Simulation summary

Within PBE+D3(BJ), ScVI6 (P-31m) is found to have a density of 4.999 g/cm³, a mean distance to the nearest neighbour of 2.775 Å, a lattice constant a of 7.023 Å, a lattice constant c of 6.668 Å and a mean distance from the I site to its 2 nearest neighbours of 2.810 Å.
Within PBEsol, Fe2LaP2 (I4/mmm) (at 2.5 GPa) is found to have a lattice constant a of 3.774 Å, a lattice constant c of 10.53 Å, a density of 6.918 g/cm³, a mean distance to the nearest neighbour of 2.358 Å and a mean distance from the La site to its 22 nearest neighbours of 3.325 Å. When Fe2LaP2 (I4/mmm) at ambient pressure is measured, a = 3.838, c = 11.006 Å (295 K).
Within PBE0@PBE, ordered YIn0.5Ga0.5O3 (P-6m2) (+2% uniaxial strain along [11-20], other dimensions held) is found to have a calculated band gap of 4.6 eV.
ordered Sn0.5Ge0.25Si0.25O2 (Pmmm) (+1.6% uniaxial strain along [100]) was studied in MACE-MPA-0 (machine-learned potential), where its energy relative to the unstrained cell equals 2.478 meV/atom and its uniaxial stress, positive in tension equals 4.550 GPa.
MgSr3O4 (P4/mmm) was studied in rigid-ion Morse (force field), where its elastic constant C44 equals 33.79 GPa, its Poisson's ratio (Hill average) equals 0.267, its longitudinal speed of sound in a polycrystal equals 5.526 km/s, its transverse speed of sound in a polycrystal equals 3.117 km/s and its elastic Debye temperature equals 414.1 K.
Within PBEsol, GaTi3 (I4/mmm) is found to have a longitudinal speed of sound in a polycrystal of 6.215 km/s, a transverse speed of sound in a polycrystal of 3.465 km/s and an elastic Debye temperature of 457.7 K. Experimentally, GaTi3 (P63/mmc) has a Debye temperature of 430 K (polycrystal, calorimetric, specific heat).
Within optB88-vdW, inverse perovskite SnSr3O is found to have a bulk modulus of 50 GPa.
Y4LaN5 (R-3m) (+2% biaxial strain in the (0001) plane, other dimensions held) was studied in r2SCAN, where its energy relative to the unstrained cell equals 14.35 meV/atom and its mean in-plane stress, positive in tension equals 7.162 GPa.
rhombohedral chromium(III) chloride (-0.75% uniaxial strain along [11-20]) was studied in r2SCAN+rVV10, where its largest spin moment on one atom equals 2.697 μB, its energy relative to the unstrained cell equals 0.264 meV/atom and its uniaxial stress, positive in tension equals -0.522 GPa. Experimentally, unstrained CrCl3 (R-3) has an ordered moment of 2.86 μB (single crystal, for Cr, 5.5 K, single-crystal neutron diffraction).
Within BLYP+D3, CdZnSeTe (Pmm2) (-2.4% biaxial strain in the (100) plane) is found to have an energy relative to the unstrained cell of 8.430 meV/atom and a mean in-plane stress, positive in tension of -1.890 GPa.
Ti2LaPbO6 (R32) was studied in SCAN, where its density of states within about 0.2 eV of the Fermi level equals 0.298 states/eV per atom.
ordered Al0.75Ga0.25P (Cm) (+3.6% uniaxial strain along [010]) was studied in PET-MAD-S 1.6 (machine-learned potential), where its volume equals 21 Å³/atom.
In2AlN3 (Immm) (on the lattice of Sc2AlN3) was studied in optB88-vdW, where its hole mass (harmonic mean over directions) equals 0.545 m_e.
Within PBE, Co2MgO3 (Cmc21) is found to have an energy of formation of -1.4 eV/atom.
Within MACE-MPA-0 (machine-learned potential), Ga4C (R-3m) is found to have an energy of formation of 0.3 eV/atom.
Within PBE, vacancy-ordered double perovskite rubidium hexabromoplatinate (on the lattice of Rb2SeBr6) is found to have a bulk modulus of 8 GPa.